Formula  Space group  System  Method  Remark  Computed band gap [eV]  experiment
α-quartz SiO2  No. 154  -  HSE06@PBE  -  7.70  band gap = 8.9 eV (α-quartz)
cubic ordered HgTe0.25Se0.75  No. 215  -  DFT-HSE06  -  0.00  -
ZnTe  F-43m  -  LAK  -  2.17  band gap = 2.26 eV (298 K)
monoclinic ordered Zr0.5Ti0.5O2  No. 11  -  DFT (LDA)  -  3.01  Zr0.5Ti0.5O2 (alloy, Pbcn): band gap = 3.65 eV (diffuse reflectance at room temperature)
hexagonal Sr2AlInSn2  No. 186  -  DFT-HSE06  -  0.00  -
rhombohedral GaAlO3  No. 160  2D sheet, layer number N = 1  DFT-HSE06  -  3.08  GaAlO3 (alloy, R-3c): band gap = 6.45 eV (film, XPS energy-loss onset)
rhombohedral ordered ZnSe0.2Te0.8  No. 160  -  DFT-HSE06  -  1.66  -
NaCl-type SrO  -  (001) slab, 15.6 Å thick film  HSE06@PBE  -  3.82  bulk SrO (Fm-3m): band gap = 5.8 eV
rhombohedral La2WO6  No. 148  (11-20) slab, 12.8 Å thick film  DFT-PBE  -  3.04  -
rhombohedral Zn2Ga3AlO8  No. 166  -  HSE06@PBE  -  4.63  -
rhombohedral Nb2WMo2  No. 166  -  DFT-r2SCAN  -  0.00  -
trigonal InAlPAs  No. 156  -  revPBE  -  0.96  -
2H-SnS2  No. 164  2D sheet, 3-layer stack  DFT-HSE06  -  2.28  SnS2 (P-3m1): band gap = 2.27 eV (monolayer)
orthorhombic Sb2Se3  No. 62  2D sheet, layer number N = 1  r2SCAN0  -  2.10  bulk Sb2Se3 (Pnma): band gap = 1.15 eV
hexagonal Rb2CO3  No. 193  -  DFT-PBEsol  -  3.82  -
rhombohedral Sb2SeTe2  No. 160  2D sheet, 3-layer stack  r2SCAN+D3(BJ)  doubtful: the gap is so narrow that the bands may be crossed or inverted  0.14  bulk Sb2SeTe2 (alloy, R-3m): band gap = 0.38 eV (4.2 K, infrared transmission)